{"compound": "MnFe2CoNi8", "space_group": "P4/mmm", "method": "MACE-MPA-0 (machine-learned potential)", "average volume per atom [Å3/atom]": 11.2}
{"compound": "NaBiTe2", "space_group": "P4/mmm, no. 123", "method": "DFT-PBEsol", "average volume per atom [Å3/atom]": 30.9}
{"compound": "InVCSn", "space_group": "P3m1, no. 156", "system": "at a pressure of 1 GPa", "method": "MACE-MPA-0 (machine-learned potential)", "average volume per atom [Å3/atom]": 19.4}
{"compound": "zinc blende cadmium telluride", "space_group": "F-43m, no. 216", "system": "(110) in-plane biaxial strain of +1%", "method": "Stillinger-Weber (force field)", "average volume per atom [Å3/atom]": 34.9, "experiment": "unstrained CdTe (F-43m): volume = 34.01 Å³/atom (diffraction)"}
{"compound": "ordered Sc0.5In0.25Al0.25N", "space_group": "Cm, no. 8", "system": "at a pressure of 10 GPa", "method": "DFT-PBE", "average volume per atom [Å3/atom]": 10.6}
{"compound": "SrLuAl4Ge4", "space_group": "P2/m, no. 10", "system": "(001) in-plane biaxial strain of +1.6%", "method": "PET-MAD-S 1.6 (machine-learned potential)", "average volume per atom [Å3/atom]": 21.9}
{"compound": "InAg3O2", "space_group": "Cmme, no. 67", "system": "at a pressure of 8 GPa", "method": "PET-OMat-S (machine-learned potential)", "average volume per atom [Å3/atom]": 16.2}
{"compound": "ordered Ba0.5Sr0.5TiO3", "space_group": "Amm2, no. 38", "system": "uniaxial strain ∥ [010]: +1.5%", "method": "DFT-PBE", "average volume per atom [Å3/atom]": 12.9}
{"compound": "HfZr2S6", "space_group": "P-3m1, no. 164", "system": "(0001) in-plane biaxial strain of -4.5%", "method": "rev-vdW-DF2", "average volume per atom [Å3/atom]": 19.6}
{"compound": "CsCl-type cesium auride", "system": "uniaxial strain ∥ [001]: +2.4%", "method": "SevenNet-l3i5+D3(BJ) (machine-learned potential)", "average volume per atom [Å3/atom]": 38.8, "experiment": "unstrained CsAu (Pm-3m): volume = 38.71 Å³/atom (diffraction)"}
{"compound": "Pb7S6Se", "space_group": "C2/m, no. 12", "system": "uniaxial strain ∥ [001]: +1%", "method": "CHGNet 0.3.0 (machine-learned potential)", "average volume per atom [Å3/atom]": 27.7}
{"compound": "W2As3", "space_group": "C2/m, no. 12", "method": "DFT-PBE", "average volume per atom [Å3/atom]": 17.7}
{"compound": "indium oxide", "space_group": "C2/m, no. 12", "system": "uniaxial strain ∥ [001]: +1%", "method": "DFT-PBEsol", "average volume per atom [Å3/atom]": 13.3, "experiment": "unstrained In2O3 (R-3c): volume = 12.61 Å³/atom (diffraction)"}
{"compound": "TiTaMo2", "space_group": "Pmmm, no. 47", "method": "DFT-PBE", "average volume per atom [Å3/atom]": 16.5}
{"compound": "ordered Mg2Si0.5Ge0.5", "space_group": "P4/mmm, no. 123", "system": "uniaxial strain ∥ [100]: +3%", "method": "r2SCAN+D3(BJ)", "average volume per atom [Å3/atom]": 21.3}
{"compound": "Hf8N5", "space_group": "P-4m2, no. 115", "method": "DFT-PBEsol", "average volume per atom [Å3/atom]": 13.9}
{"compound": "LaYAl2O6", "space_group": "R32, no. 155", "method": "DFT-PBEsol", "average volume per atom [Å3/atom]": 10.5}
{"compound": "Ti3IrSi4", "space_group": "Pm, no. 6", "system": "(001) in-plane biaxial strain of +1.6%", "method": "DFT-r2SCAN", "average volume per atom [Å3/atom]": 14.6}
{"compound": "fcc copper", "method": "DFT-PBEsol", "average volume per atom [Å3/atom]": 11.4, "experiment": "volume = 11.81 Å³/atom (diffraction)"}
{"compound": "orthorhombic tridymite (SiO2)", "space_group": "C2221", "system": "-1.5% uniaxial strain along [010]", "method": "Vashishta (force field)", "average volume per atom [Å3/atom]": 14.3, "experiment": "unstrained SiO2 (C2221): volume = 15.08 Å³/atom (diffraction)"}
{"compound": "niobium phosphide", "space_group": "I41md, no. 109", "system": "(110) in-plane biaxial strain of -3%", "method": "SevenNet-0 (machine-learned potential)", "average volume per atom [Å3/atom]": 15.7}
{"compound": "PtNi3Ge2Si2", "space_group": "Pm", "system": "+3% uniaxial strain along [001]", "method": "DFT (LDA)", "average volume per atom [Å3/atom]": 13.2}
{"compound": "silicon disulfide", "space_group": "P63/mmc, no. 194", "method": "PBE+D3(BJ)", "average volume per atom [Å3/atom]": 17.5, "experiment": "SiS2 (I-42d): volume = 21.34 Å³/atom (diffraction)"}
{"compound": "Ba3Mo2O7", "space_group": "I4/mmm, no. 139", "system": "(110) in-plane biaxial strain of -3%", "method": "DFT-PBEsol", "average volume per atom [Å3/atom]": 13.8}
{"compound": "fluorite-type cobalt disilicide", "method": "vdW-DF-cx", "average volume per atom [Å3/atom]": 12.8, "experiment": "volume = 12.87 Å³/atom (diffraction)"}
{"compound": "magnesium titanate", "space_group": "I4/mcm, no. 140", "system": "at a pressure of 6 GPa", "method": "MACE-MPA-0 (machine-learned potential)", "average volume per atom [Å3/atom]": 10.4, "experiment": "MgTiO3 (R-3) at ambient pressure: volume = 10.26 Å³/atom (diffraction)"}
{"compound": "SrGeN2", "space_group": "P4/nmm, no. 129", "method": "PET-MAD-S 1.6 (machine-learned potential)", "average volume per atom [Å3/atom]": 13.9}
{"compound": "TiPtSi2", "space_group": "P21/m, no. 11", "method": "DFT-PBE", "average volume per atom [Å3/atom]": 15.8}
{"compound": "Ir7Pt", "space_group": "Cmmm", "system": "-2.4% biaxial strain in the (010) plane", "method": "DFT-r2SCAN", "average volume per atom [Å3/atom]": 14.0}
{"compound": "Ru2PdNiSi8", "space_group": "P2/m, no. 10", "method": "DFT-PBEsol", "average volume per atom [Å3/atom]": 14.6}
{"compound": "Sn4S3SeTe4", "space_group": "P3m1", "method": "rev-vdW-DF2", "average volume per atom [Å3/atom]": 27.4}
{"compound": "FeSi-type RuSi", "space_group": "P213", "system": "at 4.5 GPa", "method": "DFT-r2SCAN", "average volume per atom [Å3/atom]": 12.8}